rhombohedral MgLa2HfO6 (R-3, No. 148) was studied in TM, where its hole mass (harmonic mean over directions) equals 1.077 m_e. Within r2SCAN+D3(BJ), tetragonal Bi4Sn3O12 (I4/mmm, No. 139) is found to have an energy of formation of -1.50 eV per atom. Within GW (G0W0 from HSE06), KIrS2 (P-3m1) is found to have a computed smallest direct gap of 2.700 eV. Within r2SCAN+rVV10, tetragonal Pb2Li2STeF2 (P4mm, No. 99) is found to have a density of 6.636 g/cm³, a mean distance to the nearest neighbour of 2.515 Å and a lattice constant a of 4.125 Å. monoclinic HfAl2F8 (C2/m, No. 12) (+1% biaxial strain in the (010) plane) was studied in GGA-PBEsol (remark: doubtful), where its mean electron mass equals 6.41 electron masses. Within r²SCAN, Cs2ScCl5 (P4/mmm) is found to have an energy of formation of -2.42 eV per atom. Within GGA-PBEsol, monoclinic AgZnGaSe3 (Cm, No. 8) (+0.5% uniaxial strain along [010]) is found to have a volume of 23.7 Å³ per atom. rhombohedral Mn2Pb3Se3Te2 (R-3m, No. 166) was studied in r²SCAN, where its density equals 7.380 g/cm³, its mean distance to the nearest neighbour equals 2.986 Å, its lattice constant a equals 4.234 Å, its lattice constant c equals 53.21 Å and its mean distance from the Mn site to its 6 nearest neighbours equals 2.834 Å. RhCo4Ga5 (P4/mmm) (-0.5% uniaxial strain along [001]) was studied in HSE, where its net moment equals 0.35 μB per atom. rhombohedral NiCuCl6 (R-3, No. 148) was studied in SCAN+rVV10 (remark: doubtful: it includes the strain energy of another functional's geometry), where its energy of formation equals -0.58 eV per atom. ZnSiO3 (R32) (-0.5% biaxial strain in the (0001) plane) was studied in GGA-PBEsol, where its mean electron mass equals 0.32 electron masses. rhombohedral Ti3Co3Al2 (R32, No. 155) (on the lattice of Mo3Co3Al2) was studied in r²SCAN, where its density of states within about 0.2 eV of the Fermi level equals 0.843 states/eV per atom. Within r²SCAN, NiSi (C2) is found to have a density of 6.463 g/cm³, a mean distance to the nearest neighbour of 2.352 Å, a lattice constant a of 5.003 Å, a lattice constant b of 10.08 Å, a lattice constant c of 4.157 Å and a β of the conventional cell of 121.7 °. In the lab, NiSi (B31 (MnP type), Pnma) shows a density of 5.86 g/cm³. trigonal Sr3Ga3Ge2TaO14 (P321, No. 150) was studied in r²SCAN, where its volume equals 13.6 Å³ per atom. Within HSE, CaLaGa4 (F-43m) (on the lattice of CaLaAl4) is found to have a computed band gap of 0.00 eV. η2-AlCu (+0.75% biaxial strain in the (001) plane) was studied in GGA-PBEsol, where its volume equals 13.8 Å³ per atom. In the lab, unstrained AlCu (C2/m) shows a volume of 14.03 Å³/atom (diffraction).